Simulation summary

Compound; Symmetry; Case; observed; Method; Remark; Result
ScPd; Pm-3m, No. 221; -; -; PET-OMAD-S (machine-learned potential); -; "polycrystalline shear modulus in the Voigt-Reuss-Hill approximation 36.48 GPa; E_VRH 98.80 GPa; elastic modulus C11 146.0 GPa; elastic modulus C12 96.53 GPa; elastic modulus C44 47.34 GPa; highest phonon frequency at q = 0 for the cell used in the calculation 244.4 cm⁻¹"
Ca3GeN; Pm-3m, No. 221; -; -; PET-OMat-S (machine-learned potential); -; "polycrystalline shear modulus in the Voigt-Reuss-Hill approximation 37.06 GPa; E_VRH 90.31 GPa; elastic modulus C11 101.2 GPa; elastic modulus C12 29.56 GPa; elastic modulus C44 37.90 GPa; Voigt-Reuss-Hill Poisson ratio ν_VRH 0.218"
antifluorite Na2O; -; -; -; DFT-PBEsol; -; "polycrystalline shear modulus in the Voigt-Reuss-Hill approximation 32.09 GPa; E_VRH 78.89 GPa; elastic modulus C11 107.8 GPa; elastic modulus C12 18.92 GPa; elastic modulus C44 25.76 GPa"
Ru3Pd; Pm-3m, No. 221; -; -; PET-OMAD-S (machine-learned potential); -; "polycrystalline shear modulus in the Voigt-Reuss-Hill approximation 168.4 GPa; E_VRH 423.4 GPa; highest phonon frequency at q = 0 for the cell used in the calculation 215.7 cm⁻¹; alloy formation energy referenced to the Fm-3m phases of palladium and ruthenium 179.0 meV atom⁻¹; Voigt-Reuss-Hill Poisson ratio ν_VRH 0.257; longitudinal sound velocity v_l (polycrystalline) 6.416 km/s"
delafossite CuInO2; R-3m, No. 166; -; -; DFT-PBEsol; -; "polycrystalline shear modulus in the Voigt-Reuss-Hill approximation 37.27 GPa; E_VRH 102.5 GPa; elastic modulus C11 179.8 GPa; elastic modulus C12 78.69 GPa; elastic modulus C13 109.6 GPa"
NiPtAl; I4mm, No. 107; -; -; PET-OMat-S (machine-learned potential); -; "polycrystalline shear modulus in the Voigt-Reuss-Hill approximation 62.86 GPa; E_VRH 169.1 GPa; elastic modulus C11 241.9 GPa; elastic modulus C12 151.4 GPa; elastic modulus C13 163.1 GPa; elastic modulus C33 203.3 GPa"
Mo2RuCu; P4mm; -; -; PET-OMAD-S (machine-learned potential); -; "polycrystalline shear modulus in the Voigt-Reuss-Hill approximation 52.75 GPa; E_VRH 148.0 GPa; elastic modulus C11 285.7 GPa; elastic modulus C12 250.6 GPa; elastic modulus C13 209.1 GPa; elastic modulus C33 378.4 GPa"
AlB3N4; P-4m2, No. 115; -1.5% equibiaxial strain in (100); -; DFT-PBEsol; -; "polycrystalline shear modulus in the Voigt-Reuss-Hill approximation 255.7 GPa; E_VRH 617.8 GPa; strain-induced change in total energy 8.450 meV atom⁻¹; average in-plane stress (tensile positive) -13.23 GPa; Voigt-Reuss-Hill Poisson ratio ν_VRH 0.208"
MgTiB4; Pmmm, No. 47; -; -; PET-OMAD-S (machine-learned potential); -; "polycrystalline shear modulus in the Voigt-Reuss-Hill approximation 184.5 GPa; E_VRH 409.8 GPa; highest phonon frequency at q = 0 for the cell used in the calculation 872.0 cm⁻¹; mixing energy relative to MgB2 and TiB2 in the P6/mmm structure 40.39 meV atom⁻¹; Voigt-Reuss-Hill Poisson ratio ν_VRH 0.111; longitudinal sound velocity v_l (polycrystalline) 10.81 km/s"
CuAu-ordered In0.5Ga0.5Sb; -; -; -; PET-OMAD-S (machine-learned potential); -; "polycrystalline shear modulus in the Voigt-Reuss-Hill approximation 22.72 GPa; E_VRH 57.87 GPa; elastic modulus C11 78.02 GPa; elastic modulus C12 15.54 GPa; elastic modulus C13 33.04 GPa; elastic modulus C33 64.51 GPa"
cubic Laves phase Au2Pb; -; -; -; DFT-PBEsol; -; "polycrystalline shear modulus in the Voigt-Reuss-Hill approximation 23.03 GPa; E_VRH 64.41 GPa; elastic modulus C11 129.7 GPa; elastic modulus C12 93.42 GPa; elastic modulus C44 27.03 GPa; Voigt-Reuss-Hill Poisson ratio ν_VRH 0.398"
ScAl2In; P4/mmm, No. 123; -; -; PET-OMAD-S (machine-learned potential); -; "polycrystalline shear modulus in the Voigt-Reuss-Hill approximation 47.21 GPa; E_VRH 117.6 GPa; highest phonon frequency at q = 0 for the cell used in the calculation 298.0 cm⁻¹; mixing energy relative to ScAl3 and ScIn3 in the Pm-3m structure 42.48 meV atom⁻¹; Voigt-Reuss-Hill Poisson ratio ν_VRH 0.245; longitudinal sound velocity v_l (polycrystalline) 5.406 km/s"
Li2CuGe; F-43m, No. 216; -; -; PET-OMAD-S (machine-learned potential); -; "polycrystalline shear modulus in the Voigt-Reuss-Hill approximation 40.20 GPa; E_VRH 99.97 GPa; elastic modulus C11 89.04 GPa; elastic modulus C12 52.87 GPa; elastic modulus C44 68.06 GPa; Voigt-Reuss-Hill Poisson ratio ν_VRH 0.243"
InSb-I; -; -; shear modulus 22.1 GPa (isotropic average of measured elastic constants), Young's modulus 61.9 GPa (zincblende, isotropic polycrystal average), C11 66.69 GPa (zincblende), C12 35.6 GPa (zincblende), C44 30.2 GPa (single crystal, 300 K); PET-OMAD-S (machine-learned potential); -; "polycrystalline shear modulus in the Voigt-Reuss-Hill approximation 23.50 GPa; E_VRH 60.74 GPa; elastic modulus C11 69.65 GPa; elastic modulus C12 38.18 GPa; elastic modulus C44 30.76 GPa; highest phonon frequency at q = 0 for the cell used in the calculation 175.5 cm⁻¹"
powellite (CaMoO4); -; -; shear modulus 40 GPa, Young's modulus 103 GPa, C11 144.7 GPa (single crystal), C12 66 GPa (tetragonal 4/m, single crystal), C13 47 GPa (powellite, single crystal, 298 K), C33 126.5 GPa (single crystal); PET-OMAD-S (machine-learned potential); -; "polycrystalline shear modulus in the Voigt-Reuss-Hill approximation 35.17 GPa; E_VRH 92.19 GPa; elastic modulus C11 140.9 GPa; elastic modulus C12 66.17 GPa; elastic modulus C13 49.28 GPa; elastic modulus C33 124.1 GPa"
ordered Cd0.75Hg0.25S; P-43m, No. 215; -; -; DFT-PBEsol; -; "polycrystalline shear modulus in the Voigt-Reuss-Hill approximation 16.95 GPa; E_VRH 46.56 GPa; highest phonon frequency at q = 0 for the cell used in the calculation 284.2 cm⁻¹; mixing energy relative to HgS and CdS in the F-43m structure 2.326 meV atom⁻¹; Voigt-Reuss-Hill Poisson ratio ν_VRH 0.374; longitudinal sound velocity v_l (polycrystalline) 3.897 km/s"
ordered Hf0.25Zr0.75NiSn; P-43m, No. 215; -; -; PET-OMAD-S (machine-learned potential); -; "polycrystalline shear modulus in the Voigt-Reuss-Hill approximation 70.12 GPa; E_VRH 177.4 GPa; highest phonon frequency at q = 0 for the cell used in the calculation 234.5 cm⁻¹; mixing energy relative to HfNiSn and ZrNiSn in the F-43m structure -0.389 meV atom⁻¹; Voigt-Reuss-Hill Poisson ratio ν_VRH 0.265; longitudinal sound velocity v_l (polycrystalline) 5.034 km/s"
antifluorite Rb2Te; Fm-3m; -; -; PET-OMAD-S (machine-learned potential); -; "polycrystalline shear modulus in the Voigt-Reuss-Hill approximation 5.92 GPa; E_VRH 15.32 GPa; highest phonon frequency at q = 0 for the cell used in the calculation 87.71 cm⁻¹; Voigt-Reuss-Hill Poisson ratio ν_VRH 0.294; longitudinal sound velocity v_l (polycrystalline) 2.475 km/s; transverse acoustic velocity v_T in polycrystalline form 1.337 km/s"
CaCN2; R-3m; +0.75% biaxial strain in the (0001) plane; -; DFT-PBEsol; -; "polycrystalline shear modulus in the Voigt-Reuss-Hill approximation 19.64 GPa; E_VRH 54.00 GPa; elastic modulus C11 100.0 GPa; elastic modulus C12 35.72 GPa; elastic modulus C13 54.17 GPa"
CuRh; P4/mmm, No. 123; -; -; PET-OMAD-S (machine-learned potential); -; "polycrystalline shear modulus in the Voigt-Reuss-Hill approximation 71.74 GPa; E_VRH 194.0 GPa; highest phonon frequency at q = 0 for the cell used in the calculation 260.3 cm⁻¹; alloy formation energy referenced to the Fm-3m phases of rhodium and copper 140.6 meV atom⁻¹; Voigt-Reuss-Hill Poisson ratio ν_VRH 0.352; longitudinal sound velocity v_l (polycrystalline) 5.343 km/s"
diamond-cubic Ge; -; 1.5 GPa; "Ge (Fd-3m) at ambient pressure: shear modulus 52 GPa (300 K), Young's modulus 130 GPa, C11 128.9 GPa (single crystal, 298 K); Ge (cubic, Fd-3m) at ambient pressure: Poisson's ratio 0.278; Ge (diamond structure, Fd-3m) at ambient pressure: C44 67.7 GPa (298 K); Ge (diamond, Fd-3m) at ambient pressure: C12 48 GPa"; DFT-PBEsol; -; "polycrystalline shear modulus in the Voigt-Reuss-Hill approximation 49.71 GPa; E_VRH 122.0 GPa; elastic modulus C11 122.7 GPa; elastic modulus C12 50.49 GPa; elastic modulus C44 61.57 GPa; Voigt-Reuss-Hill Poisson ratio ν_VRH 0.227"
Hg2ZnS3; P3m1, No. 156; -; -; SevenNet-0 (machine-learned potential); -; "polycrystalline shear modulus in the Voigt-Reuss-Hill approximation 15.17 GPa; E_VRH 41.44 GPa; elastic modulus C11 74.21 GPa; elastic modulus C12 40.75 GPa; elastic modulus C13 35.67 GPa; elastic modulus C33 91.66 GPa"
TiNb2CN2; P-6m2, No. 187; -; -; SevenNet-0 (machine-learned potential); -; "polycrystalline shear modulus in the Voigt-Reuss-Hill approximation 127.5 GPa; E_VRH 333.9 GPa; elastic modulus C11 454.7 GPa; elastic modulus C12 187.2 GPa; elastic modulus C13 169.7 GPa; elastic modulus C33 696.4 GPa"
ordered Hf0.25Zr0.75N; P4/mmm, No. 123; -; -; SevenNet-0 (machine-learned potential); -; "polycrystalline shear modulus in the Voigt-Reuss-Hill approximation 99.88 GPa; E_VRH 266.4 GPa; elastic modulus C11 392.1 GPa; elastic modulus C12 241.5 GPa; elastic modulus C13 167.0 GPa; elastic modulus C33 468.7 GPa"
Ni2GeSi; Pmm2; -; -; MACE-MPA-0 (machine-learned potential); doubtful; "polycrystalline shear modulus in the Voigt-Reuss-Hill approximation 54.73 GPa; E_VRH 147.1 GPa; elastic modulus C11 169.9 GPa; elastic modulus C12 145.2 GPa; elastic modulus C13 112.1 GPa; elastic modulus C33 384.6 GPa"
β-H2CdO2; -; -; -; PBE+D3(BJ); -; "polycrystalline shear modulus in the Voigt-Reuss-Hill approximation 23.69 GPa; E_VRH 61.21 GPa; elastic modulus C11 110.9 GPa; elastic modulus C12 54.01 GPa; elastic modulus C13 23.78 GPa"
perovskite KMgF3; Pm-3m, No. 221; -; shear modulus 48.9 GPa (298 K, ultrasonic pulse superposition), C11 138.5 GPa (298 K, ultrasonic pulse superposition), C12 43.6 GPa, C44 50 GPa (298 K, ultrasonic pulse superposition); DFT-PBEsol; -; "polycrystalline shear modulus in the Voigt-Reuss-Hill approximation 47.90 GPa; E_VRH 118.4 GPa; elastic modulus C11 141.8 GPa; elastic modulus C12 41.00 GPa; elastic modulus C44 46.31 GPa"
Pb2MgSe2Te; I4/mmm; -; -; PET-MAD-S 1.6 (machine-learned potential); -; "polycrystalline shear modulus in the Voigt-Reuss-Hill approximation 17.01 GPa; E_VRH 45.60 GPa; elastic modulus C11 81.50 GPa; elastic modulus C12 43.99 GPa; elastic modulus C13 18.19 GPa; elastic modulus C33 104.1 GPa"
LuHgSn; F-43m, No. 216; -; -; PET-OMAD-S (machine-learned potential); -; "polycrystalline shear modulus in the Voigt-Reuss-Hill approximation 5.17 GPa; E_VRH 15.11 GPa; elastic modulus C11 69.40 GPa; elastic modulus C12 60.87 GPa; elastic modulus C44 5.89 GPa; Voigt-Reuss-Hill Poisson ratio ν_VRH 0.461"
RbBiS2; R-3m, No. 166; -; -; DFT-PBEsol; -; "polycrystalline shear modulus in the Voigt-Reuss-Hill approximation 23.63 GPa; E_VRH 59.60 GPa; elastic modulus C11 76.27 GPa; elastic modulus C12 21.48 GPa; elastic modulus C13 27.45 GPa"
ordered Zr0.25Ti0.75C; Pm-3m, No. 221; -; -; PET-OMAD-S (machine-learned potential); -; "polycrystalline shear modulus in the Voigt-Reuss-Hill approximation 142.8 GPa; E_VRH 354.5 GPa; highest phonon frequency at q = 0 for the cell used in the calculation 664.7 cm⁻¹; mixing energy relative to ZrC and TiC in the Fm-3m structure 81.65 meV atom⁻¹; Voigt-Reuss-Hill Poisson ratio ν_VRH 0.241; longitudinal sound velocity v_l (polycrystalline) 8.747 km/s"
ZnTe; F-43m, No. 216; -; shear modulus 23.5 GPa, Young's modulus 61.3 GPa (bulk sample, nanoindentation), C11 71.5 GPa (cubic, single crystal, 298 K), C12 40.8 GPa (zincblende, 298 K), C44 31.15 GPa (cubic, single crystal, 298 K); DFT-PBEsol; -; "polycrystalline shear modulus in the Voigt-Reuss-Hill approximation 24.18 GPa; E_VRH 62.59 GPa; elastic modulus C11 71.59 GPa; elastic modulus C12 40.27 GPa; elastic modulus C44 32.35 GPa"